Simulation summary

Co2PBr (P-6m2), (11-20) surface, 4.9 Å film / GGA-PBE / ionization potential 5.24 eV
YPb2TaO6 (Amm2), (010) surface, 6.2 Å film / r²SCAN / ionization potential 5.79 eV
CaCd2As2 (P-3m1), (11-20) surface, 8.9 Å film / GGA-PBE / ionization potential 4.26 eV
4H-Ge (No. 194), (0001)-oriented surface, d_slab = 6.7 Å, hydrogen termination / r²SCAN / ionization potential 4.79 eV
GeP, two-dimensional crystal / GGA-PBEsol / ionization potential 5.64 eV
beta-Si3N4 (No. 176), (0001)-oriented surface, 4.4 Å thick / GGA-PBEsol / ionization potential 5.89 eV
Si2CGe (No. 156), (11-20)-oriented surface, 8.6 Å thick / LDA / ionization potential 4.75 eV
ZrO2 (No. 62), (0 1 0)-oriented surface, 6.0 Å thick / r²SCAN / ionization potential 7.72 eV
Al4Ga2Te3Se3, two-dimensional crystal / HSE (remark: doubtful) / ionization potential 5.78 eV
Sb3GaSe4Te2, two-dimensional crystal / PBEsol+D3(BJ) (remark: doubtful) / ionization potential 4.77 eV
KH (Fm-3m), (110) surface, 4.0 Å film / HSE / ionization potential 4.20 eV
Cd2ZnTe3 (No. 119), (1 0 0)-oriented surface, 9.1 Å thick / PBE+D3 / ionization potential 5.25 eV
Li2GeO3 (Cmc21), (100) surface, 4.8 Å film / HSE06@PBE / ionization potential 7.42 eV
CdZnTe2 (R3m), (11-20) surface, 9.0 Å film / HSE06@PBE / ionization potential 5.75 eV
CdI2, two-dimensional crystal, at an in-plane biaxial strain of +1% / GGA-PBEsol / ionization potential 6.36 eV
Ag3Cl2Br (No. 71), (1 0 0)-oriented surface, 4.0 Å thick / GGA-PBE / ionization potential 5.94 eV
GaS (No. 160), two-dimensional crystal, thickness of 2 layers / PBE+D3(BJ) / ionization potential 5.93 eV [expt.: GaS (P63/mmc): ionisation energy = 6.5 eV (ultraviolet photoemission in ultrahigh vacuum)]
CdCl2 (R-3m), sheet, 2 layers / LDA / ionization potential 8.24 eV
SnGeSe4 (C2/m), sheet, 1 layer / PBE+D3(BJ) / ionization potential 5.72 eV
SnGe (No. 216), (1 1 0)-oriented surface, d_slab = 6.6 Å, hydrogen termination / r2SCAN+rVV10 / ionization potential 4.82 eV
W2MoTe2S2Se2, two-dimensional crystal / r²SCAN / ionization potential 5.26 eV
WMoO6 (Pm), sheet, 2 layers / r²SCAN (remark: doubtful) / ionization potential 8.08 eV
Al2Ge2O7 (No. 15), (0 0 1)-oriented surface, 9.1 Å thick / r2SCAN+rVV10 / ionization potential 8.39 eV
β-TaNO (P21/c), (010) surface, 10.1 Å film / PW91 / ionization potential 3.30 eV